Simulation summary

DFT-PBEsol gives ordered Ga₀.₅Al₀.₅N in P3m1, no. 156 ((0001) in-plane biaxial strain of +1%) a me* of 0.23 m_e.
PBE+D3(BJ) predicts that ordered In₁.₅Ga₀.₅O₃ in R3, no. 146 (+3.38% shear deformation between [0001] and [11-20]) has an E_strained − E_unstrained of 2.631 meV/atom and a shearing stress (τ) of 2.024 GPa.
DFT-PBEsol predicts that titanium mononitride (TiN) (at 12 GPa) has an atomic volume of 9.0 A^3/atom. When TiN (Fm-3m) at ambient pressure is measured, the volume is 9.49 Å³/atom (diffraction).
DFT (LDA) gives TbInAs in P-6m2 a magnetization M of 2.19 Bohr magnetons per atom.
DFT-PBE predicts that CaCo₂O₄ (calcium cobalt oxide) in C2/c, no. 15 (remark: not the ground state) has a formation energy of -1.49 eV/atom.
DFT-r2SCAN gives intermetallic LaCu₂ in P6/mmm, no. 191 an average DOS within approximately ±0.2 eV of the Fermi level of 0.596 states/eV per atom and a mean Fermi velocity ⟨vF⟩ of 5.616 10⁵ m/s.
DFT (LDA) gives TmAgGe in P-62m (-3% biaxial strain in the (0001) plane) a magnetization M of 0.49 Bohr magnetons per atom.
SevenNet-l3i5 (machine-learned potential) predicts that β-NaFeO2-type magnesium silicon nitride (ε = +3% along [100], all other strain components zero) has an E_strained − E_unstrained of 9.048 meV/atom and a tension-positive uniaxial stress of 8.746 GPa.
PBE+U gives RbV3TaO9 in Pmn21 an atomic volume of 13.3 A^3/atom.
PET-OMat-S (machine-learned potential) gives Fe2AsBr in R-3m a minimum optical phonon frequency ω_min at the Γ point (imaginary modes negative) of -70.68 cm^-1.
PW91 predicts that PbGe (lead germanide) in F-43m, no. 216 (at 4 GPa) has a DOS at the Fermi level of 0.146 states/eV per atom.
LAK gives CaPb₃Se₂S₂ in P4/mmm, no. 123 a me* of 0.20 m_e.
PBE+U gives SrMnO3 in C2221 a magnetization M of 0.00 Bohr magnetons per atom.
MACE-MPA-0+D3(BJ) (machine-learned potential) predicts that ordered CuGa₀.₅Al₀.₅O₂ in C2/m, no. 12 has a formation energy of -1.84 eV/atom.
PBE+U gives SrCo₃O₄ (strontium cobalt oxide) in P1, no. 1 a formation energy of -1.58 eV/atom.
MACE-MPA-0 (machine-learned potential) predicts that Ba2HfZrN4 in P4mm has a minimum optical phonon frequency ω_min at the Γ point (imaginary modes negative) of 76.88 cm^-1.
HSE06@PBE predicts that Cs₂SiCl₂F₄ in I4/mmm, no. 139 (+1% biaxial strain in (110), no Poisson relaxation) has a computed energy band gap of 6.95 eV.
MACE-MPA-0 (machine-learned potential) predicts that MnSe in P63/mmc (+0.5% biaxial strain in the (10-10) plane) has an E_strained − E_unstrained of 0.294 meV/atom and a half-trace of the in-plane stress tensor (compression negative) of 0.466 GPa.
MACE-MPA-0+D3(BJ) (machine-learned potential) gives SrTiGeO₅ in P2₁/c, no. 14 ((001) in-plane biaxial strain of +1.2%) an atomic volume of 13.1 A^3/atom. Experiment gives unstrained SrTiGeO5 (P21/c) a volume of 12.75 Å³/atom (diffraction).
PET-MAD-S 1.6 (machine-learned potential) predicts that CSi₇ in I-42m, no. 121 has a C44 of 89.30 GPa, an isotropic Poisson ratio (VRH) of 0.225, a theoretical Vickers hardness (Hv, empirical model) of 10.90 GPa, a longitudinal sound velocity vl (polycrystalline) of 8.973 km/s, a polycrystalline shear wave velocity of 5.344 km/s and a Debye temperature from elastic constants of 683.3 K.
DFT-PBEsol gives a 2D form of stannous oxide (SnO) (in-plane uniaxial ε = +2.4%, ⊥ shortest lattice translation) an ionisation energy of 5.47 eV.
SCAN gives ordered W₀.₅Mo₀.₅SSe in P3m1, no. 156 a computed energy band gap of 0.85 eV. In experiments on W0.5Mo0.5SSe (alloy, P63/mmc), the optical gap is 1.74 eV (nanostructure, UV-Vis absorbance).
DFT-r2SCAN gives TeMoO₆ in P4/mbm, no. 127 (at 5 GPa) a computed energy band gap of 0.72 eV.
DFT-PBE gives ordered LaW₀.₅Mo₀.₅N₃ in Pmm2, no. 25 (at 5 GPa) an average DOS within approximately ±0.2 eV of the Fermi level of 0.103 states/eV per atom.